First-principles data

At the HSE06 level, wurtzite ZnTe (space group P63mc) (-1.5% uniaxial strain along [11-20]) shows a calculated band gap of 2.21 eV. Experimentally, ZnTe (P63mc) has a band gap of 2.3 eV (nanostructure, micro-photoluminescence of single nanowires at room temperature).
At the DD-RSH-CAM level, Ra3SrSe4 (space group Cmmm) (on the lattice of Ra3SrS4) shows a calculated band gap of 3.38 eV.